cubic CdCl₃Cs in Pm3̄m by PBE0@PBE → theoretical bandgap 3.89 eV; vs measured: CdCl3Cs (P63/mmc): optical gap = 4.75 eV (optical absorption)
SeSn, nanosheet by HSE06 (remark: doubtful) → ionization potential 6.71 eV
F₂OTi in P4/mmm, at 4.5 GPa by LDA (remark: doubtful) → effective mass of electrons 1.27 m_e
Ga2InSbAs2 in P3m1 by PET-OMAD-S (machine-learned potential) → C44 25.22 GPa, Hill-averaged Poisson ratio 0.290, Vickers hardness HV from an empirical formula 3.742 GPa, polycrystalline longitudinal sound velocity 3.901 km s⁻¹, vt (polycrystal) 2.122 km s⁻¹, Debye temperature from elastic constants 236.6 K
Br₆K₂Se in Fm3̄m by PBEsol → lattice constant a 10.35 angstrom, crystal density 3.814 g cm⁻³, average distance from each atom to its closest neighbor 2.808 angstrom, minimum first-shell distance around Se 2.565 angstrom, distance from Se to its farthest first-shell neighbor 2.565 angstrom; vs measured: a = 10.38 Å (K2PtCl6 type (J1_1))
AsSbI6, sheet by PBEsol → theoretical bandgap 2.06 eV
rutile-type O₂Zr, (100) in-plane biaxial strain of -1.2% by r2SCAN → volume 12.8 Å^3/atom; vs measured: unstrained O2Zr (P21/c): volume = 11.88 Å³/atom (diffraction)
HfN₃TiV in P3m1, (101̄0) in-plane biaxial strain of -0.8% by r2SCAN → length of lattice vector c 7.277 angstrom, crystal density 8.968 g cm⁻³, average distance from each atom to its closest neighbor 2.123 angstrom, minimum first-shell distance around V 2.090 angstrom, distance from V to its farthest first-shell neighbor 2.143 angstrom, out-of-plane strain normal to (101̄0) 0.587 %
FeSi₃Y₂ in P6₃/mmc by PBE → net magnetization 0.00 μ_B/atom
Fe₂Ga₁₀HfSr in Pmmm by MACE-MPA-0 (machine-learned potential) (remark: without LO-TO splitting) → maximum zone-center phonon frequency (no LO-TO splitting) 265 cm^-1
AsIn₂P in P4̄m2 by PBEsol → volume 26.8 Å^3/atom
HfPt₄Zr in F4̄3m by PBE (remark: doubtful: it includes the strain energy of another functional's geometry) → formation energy -0.82 eV/atom
B₃N₂P in Imm2, +1.5% shear deformation between [001] and [100] by GW (G0W0@PBE) → theoretical bandgap 1.76 eV
chalcopyrite AgGaS₂ in I4̄2d by PBEsol (remark: doubtful) → one-third of the trace of the high-frequency dielectric tensor 7.598, static refractive index n(0) averaged over directions 2.756; vs measured: electronic permittivity = 5.7 (chalcopyrite), refractive index = 2.4 (chalcopyrite)
S₂W in P6₃/mmc, (0001) in-plane biaxial strain of +2.4% by MS2 → hole conductivity effective mass (directional harmonic mean) 0.547 m_e; vs measured: S2W (single layer, P63/mmc): hole mass = 0.4 m_e (monolayer, film, 110 K, ARPES)
NbO₆ScSr₂ in I4/m, +3% uniaxial deformation along [100] by r2SCAN → volume 13.4 Å^3/atom
K2Se3 in Pnma by HSE06@PBE → theoretical bandgap 1.67 eV
Ta3VC2 in P63/mmc by PBEsol → net magnetization 0.20 μ_B/atom
FNiPSn in P4/mmm by PBEsol → net magnetization 0.19 μ_B/atom
N₂NbTi in P4/mmm, -1% uniaxial deformation along [100] by MACE-MPA-0 (machine-learned potential) → volume 10.3 Å^3/atom
Cd₂SeTe in R3m by AM05 → volume 32.1 Å^3/atom
Ge₂PbTe₃ in P3̄m1, (0001) in-plane biaxial strain of +0.5% by PBE → out-of-plane strain normal to (0001) -0.412 %
HfO₄Zr in R3̄m, at 4.5 GPa by SCAN → theoretical bandgap 4.02 eV
cubic CsPbCl3 in Pm-3m by r2SCAN → volume 36.6 Å^3/atom; vs measured: volume = 35.22 Å³/atom (diffraction)
B₅GaN₃P₃ in P3m1, at 4.5 GPa by r2SCAN → mean density of states in a window of roughly ±0.4 eV centred on EF 0.093 states/eV per atom
ScGa2AlN4 in P3m1, at 4 GPa by GW (G0W0@PBE) → theoretical minimum direct energy gap 3.593 eV
AlGaLaO₆Y in R3 by GW (G0W0@PBE) → theoretical minimum direct energy gap 6.402 eV
N₈W₃ in Cmmm, (100) in-plane biaxial strain of +1% by rev-vdW-DF2 → volume 12.3 Å^3/atom
Ba₂O₆ScTa in P4/mmm by LAK → volume 14.4 Å^3/atom
BiCl₂PrSe₂ in P4mm by HSE06 → theoretical bandgap 2.32 eV
Nb₂O₁₀TaV in Pm, -1% uniaxial deformation along [100] by PBE → theoretical bandgap 1.54 eV
S₈TaW₃ in Pmm2, (010) in-plane biaxial strain of -3% by LDA → mean density of states in a window of roughly ±0.4 eV centred on EF 0.273 states/eV per atom